Computed values

Within r2SCAN+D3(BJ), Ca6HfS8 (space group #225) is found to have a formation energy from the elements of -2.44 eV/atom.
Within revTPSS, AuIn2 (space group Fm-3m) (+1.5% uniaxial strain along [110]) is found to have a V/N of 23.4 A^3/atom. In experiments on unstrained AuIn2 (Fm-3m), the volume is 22.91 Å³/atom (diffraction).
Cs2RbRhCl6 (space group #225) was studied in r2SCAN, where its V/N equals 31.8 A^3/atom.
Within PET-OMat-S (machine-learned potential), B2 TiCo (under +6.75% shear between [001] and [110]) is found to have an energy relative to the unstrained structure of 12.47 meV atom⁻¹ and a tangential stress of 4.413 GPa.
LaGaSe2 (space group #26) was studied in HSE06, where its V/N equals 24.8 A^3/atom.
Within PET-OMat-S (machine-learned potential), Ag2Ni2AsP (space group P4mm) is found to have a formation energy from the elements of -0.09 eV/atom.
Within PET-OMat-S (machine-learned potential), Cs2Al2P2S (space group #12) ((001) plane strained biaxially by -2%) (remark: without LO-TO splitting) is found to have a highest Γ-point phonon frequency of 443 cm⁻¹.
Within WC, Rb2LuGaBr6 (space group #148) is found to have a formation energy from the elements of -1.82 eV/atom.
Pb3Ge2Se2Te3 (space group #160) was studied in r2SCAN, where its average electron effective mass equals 0.21 mₑ.
Sr2YBiO6 (space group #12) was studied in MACE-MPA-0 (machine-learned potential), where its lowest zone-center optical phonon frequency (negative if imaginary) equals 46.70 cm⁻¹.
Sb2S5 (space group Fdd2) was studied in TM (remark: doubtful: it relaxed to a cell whose proportions differ from the given one's by over 8%), where its calculated min. direct gap equals 2.252 eV.
BaBiO2I (space group #107) (under +4.5% shear between [100] and [001]) was studied in r2SCAN, where its energy relative to the unstrained structure equals 2.143 meV atom⁻¹ and its tangential stress equals 0.615 GPa.